When As(Ge) in ordered Si1.5Ge0.5C [P21, no. 4] (1 in 4) is calculated with DFT-LDA (remark: doubtful: it includes the strain energy of another functional's geometry), the substitution energy is 0.19 eV.
We ran DFT (r2SCAN) on neutral Pb(Se) (next to 6 Sn) in Sn3PbSe4 [Pm-3m, no. 221] (32-atom cell, from the pure elements) and found that its E_f is 2.02 eV.
We ran rev-vdW-DF2 on I(Se) (site 1 of 2) in Sn3S2Se4 [P-3m1, no. 164] (1 in 16) and found that its substitution energy is -0.33 eV.
We ran PET-OMat-S (machine-learned potential) on ordered InP0.5As0.5 [Cm, no. 8] and found that its volume is 28.0 Å^3/atom.
When an ordered InTe0.5S0.5(100) slab [Pmn21, no. 31] (8.4 Å film) is calculated with DFT (PBEsol), the surface energy σ is 0.32 J m⁻².
When Sn(In) (next to 4 N) in ordered In2.5Al0.5N2As [Cm, no. 8] (1 in 15) is calculated with DFT (PBEsol), the calculated E_gap (HOMO-LUMO) is 0.000 eV.
When a LuNbO4(001) slab [P2/c, no. 13] (5.2 Å film) is calculated with DFT (PBEsol), the calculated band gap is 3.98 eV.
We ran hybrid DFT (HSE06) on a HfSnO4(010) slab [Cmmm, no. 65] (3.5 Å film) (remark: doubtful: so small a gap may close between the k-points) and found that its calculated band gap is 0.10 eV.
When CuNiSeS [P3m1, no. 156] is calculated with DFT (r2SCAN), the volume is 17.0 Å^3/atom.
We ran DFT-LDA on NbWO4 [Cmmm] (remark: without LO-TO splitting) and found that its highest phonon wavenumber at q = 0 (without LO–TO splitting) is 726 cm-1.
We ran DFT (PBEsol) on I(Br) (site 1 of 2) in ordered LiBr0.5Cl0.5 [Imma, no. 74] (1 in 8) and found that its a is 7.497 Å, its b lattice parameter is 10.60 Å, its cell parameter along the c axis is 7.488 Å, its average nearest-neighbor distance at the 6-coordinate dopant site is 2.795 Å and its relative change in volume per atom is 2.258 %.
When P(S) in a sheet of MoSTe (25% P) is calculated with DFT (PBEsol) (remark: doubtful), the vacuum work function is 4.40 eV.
When willemite-II Si3N4 [I-43d] is calculated with SevenNet-0 (machine-learned potential), the E_form is -1.06 eV per atom. In the lab, Si3N4 (P63) shows a formation enthalpy of -828 kJ/mol (powder, 298.15 K, fluorine combustion calorimetry).
We ran PET-OMat-S (machine-learned potential) on the (10-10) surface of NiAs-type SnCu [P63/mmc] (10.7 Å film) and found that its surface energy σ is 0.69 J m⁻².
When LaIn3 [Pm-3m, no. 221] is calculated with DFT-LDA, the near-Fermi-level density of states (DOS, window half-width ≈ 0.4 eV) is 0.471 states/eV per atom.
When a Na2TeO3(100) slab [Pma2, no. 28] (21.2 Å film) is calculated with HSE06@PBE, the VBM depth below vacuum is 4.90 eV.
When In(Zr) in ZrNbO4 [P-4m2, no. 115] (1 in 4) is calculated with DFT-LDA (remark: doubtful), the near-Fermi-level density of states (DOS, window half-width ≈ 0.4 eV) is 0.413 states/eV per atom.
We ran DFT (PBEsol) on an ordered Hf0.5Zr0.5N(11-20) slab [P-6m2, no. 187] (6.3 Å film) and found that its near-Fermi-level density of states (DOS, window half-width ≈ 0.2 eV) is 0.581 states/eV per atom.
We ran DFT (r2SCAN) on Nb(Hf) in C15 HfZn2 (1 in 8) and found that its near-Fermi-level density of states (DOS, window half-width ≈ 0.4 eV) is 0.872 states/eV per atom.
We ran SevenNet-l3i5 (machine-learned potential) on neutral H(i) in ordered Cd0.6Zn0.4S [Cm, no. 8] (30-atom cell, from the pure elements) and found that its E_f is 0.83 eV.
We ran MACE-MPA-0 (machine-learned potential) on neutral V(Si) (site 1 of 5) in ordered Ge0.125Si0.875 [Amm2, no. 38] (32-atom cell, Si-rich) and found that its E_f is 2.46 eV.
When anti-CdI2-type Ta2C is calculated with DFT-LDA, the near-Fermi-level density of states (DOS, window half-width ≈ 0.4 eV) is 0.316 states/eV per atom.
When an ordered Mg0.75Zn0.25O(11-20) slab [P3m1, no. 156] (6.6 Å film) is calculated with HSE06@PBE, the VBM depth below vacuum is 6.97 eV.
We ran DFT (PBE) on neutral V(W) in Ta2NbWC4 [P3m1, no. 156] (32-atom cell) and found that its near-Fermi-level density of states (DOS, window half-width ≈ 0.4 eV) is 0.267 states/eV per atom.